DFT results

Calculations on Tl$_6$MnCl$_8$ (#225) with r2SCAN+U+rVV10 shifted to the HSE06 gap yield a static index of refraction (electronic only) of 1.97, an electronic contribution to the dielectric constant of 3.88, a refractive index at 589 nm of 2.05, a ν$_d$ of 17, a photon energy hν at the 1 per micron onset of direct absorption of 3.41 eV and a calculated optical absorption onset relative to E$_g$ of 0.19 eV.
Experiment gives MgSiO3 (Pbca) a shear modulus of 75.7 GPa (enstatite, 298 K, Voigt-Reuss-Hill average), a Poisson's ratio of 0.215 (295 K, Voigt-Reuss-Hill average of measured elastic constants), a density of 3.209 g/cm³ (enstatite, 298 K, given as specific gravity) and a bulk modulus of 108 GPa (pyroxene (enstatite)). Experiment gives MgSiO3 (phase not stated) a Young's modulus of 90 GPa (ceramic). With r2SCAN, we obtain for enstatite (MgSiO$_3$) a G-modulus of 79.0 GPa, a modulus of elasticity of 191 GPa, a ν of 0.21, a crystallographic density D$_x$ of 3.21 g/cm³, a K of 108 GPa and an A$_U$ of 0.10.
Calculations on Y$_8$BiSb$_3$Te$_4$ (#166) with r2SCAN+rVV10 yield a number of electrons in occupied 4d states per Y atom of 2.1, a number of electrons in occupied 6s states per Bi atom of 1.6, an E$_F$-referenced center of mass of the occupied Bi 6s partial DOS of -11.60 eV, a number of electrons in occupied 6p states per Bi atom of 3.9, an E$_F$-referenced center of mass of the occupied Bi 6p partial DOS of -2.95 eV and a number of electrons in occupied 5s states per Sb atom of 1.5.
Calculations on Mn3OF6 (P1) with HSE06 yield a calculated E$_{gap}$ of 1.52 eV.
Calculations on BaMgTl (#129) with r2SCAN yield a C$_{abs}$/V of a small sphere in water (400–700 nm) of 18 μm²/μm³ and a C$_{abs}$/V of a small sphere in water (700–1350 nm) of 7.1 μm²/μm³.
Calculations on Mn$_3$Rh$_4$Ge (#139) with r2SCAN yield an average Mn Bader charge of 0.84 e, an average Rh Bader charge of -0.72 e and an average Ge Bader charge of 0.35 e.
Calculations on LaNi4Al8 (I4/mmm) with r2SCAN yield an average atomic basin volume of lanthanum from Bader analysis of 20.2 Å^3, an average atomic basin volume of nickel from Bader analysis of 19.1 Å^3 and an average atomic basin volume of aluminum from Bader analysis of 11.8 Å^3.
With r2SCAN+U+rVV10, we obtain for C$_3$H$_7$MnNO$_6$ (#33) an effective mass of electrons along the crystallographic b axis of 6.0 m0, an electron effective mass along c of 6.9 m0 and an electron effective mass along the a axis of 8.7 m0.
With r2SCAN, we obtain for Ca$_3$ZnPu$_2$N$_6$ (#12) a maximum sphere-projected spin moment of 2.62 μB.
Calculations on PdNpI$_6$ (#12) with r2SCAN+rVV10 yield an effective mass of electrons of 1.70 m0.
With r2SCAN, we obtain for Ca$_4$Pd$_2$Au$_5$ (#10) a ΔE$_f$ of -0.74 eV atom⁻¹.
Calculations on Ba$_3$YBi$_2$O$_9$ (#164) with r2SCAN (remark: metallic, and in good metals electrons carry most of the heat) yield a ratio of bulk to shear moduli (K/G) of 1.74, a longitudinal speed of sound of 5.50 km s⁻¹, a transverse speed of sound of 3.14 km s⁻¹, a mean sound velocity v$_m$ of 3.49 km s⁻¹, a Debye temperature θ$_D$ of 410 K and a minimum lattice contribution to the thermal conductivity of 1.0 W m-1 K-1.
With r2SCAN, we obtain for NiGaCr$_4$Se$_8$ (#216) a centroid of the occupied Cr 3d PDOS (E$_{VBM}$ = 0) of -2.52 eV, a number of electrons in occupied 4p states per Se atom of 4.6 and a centroid of the occupied Se 4p PDOS (E$_{VBM}$ = 0) of -3.49 eV.
With HSE06, we obtain for TaCoRuSn (#216) a calculated direct gap E$_g$^dir of 1.80 eV.
Calculations on Ra$_2$AcIrO$_6$ (#12) with r2SCAN yield a mean Ir spin magnetic moment including the spin polarization it induces of 1.98 μB.
Calculations on Ba$_2$Au$_6$SiBi (#166) with r2SCAN yield a C$_{abs}$/V of a small sphere in water (400–700 nm) of 20 μm²/μm³ and a C$_{abs}$/V of a small sphere in water (700–1350 nm) of 5.2 μm²/μm³.
Calculations on Cs$_2$Cd$_3$F$_8$ (#12) with r2SCAN yield a ΔE$_f$ of -2.61 eV atom⁻¹.
Calculations on Ta$_6$ReTc (#139) with r2SCAN yield an average Ta Bader charge of 0.39 e, an average Re Bader charge of -1.40 e and an average Tc Bader charge of -0.91 e.
With r2SCAN, we obtain for TiVSi2As2 (P4mm) a ρλ along the worst axis of 53.3 ×10⁻¹⁶ Ω m².
Calculations on NbWSi$_4$ (#12) with r2SCAN yield an average volume per atom of 14.0 A^3/atom.
Calculations on C$_{18}$H$_{28}$Cl$_4$N$_4$O$_{10}$S$_2$Zn (#2) with r2SCAN+rVV10 shifted to the HSE06 gap yield a principal index of refraction at λ = 589 nm with vibration direction 47° from c of 1.55, an index of refraction at 40° to the b-axis for a wavelength of 589 nm of 1.80 and an index of refraction at 26° to the a-axis for a wavelength of 589 nm of 1.85.
Calculations on NbWS$_4$ (#6) with r2SCAN+rVV10 yield an interband ε$_2$ at 0.5 eV of 21, an interband ε$_2$ at 0.75 eV of 10, an interband ε$_2$ at 1 eV of 1.7, an interband ε$_2$ at 1.25 eV of 0.61, an interband ε$_2$ at 1.5 eV of 0.32 and an interband ε$_2$ at 2 eV of 0.58.
With r2SCAN+rVV10, we obtain for CdAlSbS (R3m) a valence-band separation E$_{v1}$ − E$_{v2}$ of 0.00 eV.
Calculations on RbAgCoCl$_6$ (#5) with r2SCAN+U+rVV10 yield an average volume per atom of 28.3 A^3/atom.